Simulation summary

PtTeBr$_{2}$ in P2$_{1}$/m, no. 11 by evGW@r2SCAN -> computed band-gap energy 2.24 eV
Ta$_{4}$Ni$_{7}$Ir in C2/m, no. 12 by HSE06 hybrid DFT -> heat of formation -0.16 eV per atom
carbon dioxide in C2, no. 5, -1% (001) biaxial strain by SevenNet-l3i5 (machine-learned potential) -> volume per atom 9.4 Å^3/atom; vs measured: unstrained CO2 (Pa-3): volume 14.82 Å³/atom (150 K, diffraction)
InHfZn in I4mm, no. 107 by DFT-LDA -> density of states within about 0.2 eV of the Fermi energy 0.495 states/eV per atom, average Fermi velocity 5.424 10⁵ m/s
CsCl-type CoFe, -3% (111) biaxial strain, out-of-plane dimension fixed by HSE06 hybrid DFT -> net magnetic moment μ 2.48 Bohr magnetons per atom; vs measured: unstrained CoFe (Pm-3m): saturation moment per atom 2.5 μB (0 K)
V5Ru in Cmmm, +1.5% biaxial strain in the (100) plane, other dimensions held by r2SCAN meta-GGA -> lowest Γ-point phonon frequency excluding acoustic modes (imaginary reported as negative) 201.8 cm⁻¹
ScNbMoGa in P4mm, no. 99 by r2SCAN meta-GGA -> cell length a 3.344 angstrom, unit-cell parameter c 6.287 angstrom, density ρ 7.170 g/cm3, mean NN distance 2.794 angstrom, d$_{min}$(Mo–first shell) 2.720 angstrom, longest Mo–X distance (X = first-shell neighbor) 2.919 angstrom
wurtzite InP in P63mc, -0.8% biaxial strain in the (11-20) plane by CHGNet 0.3.0 (machine-learned potential) -> volume per atom 26.3 Å^3/atom; vs measured: unstrained InP (F-43m): volume 25.03 Å³/atom (diffraction)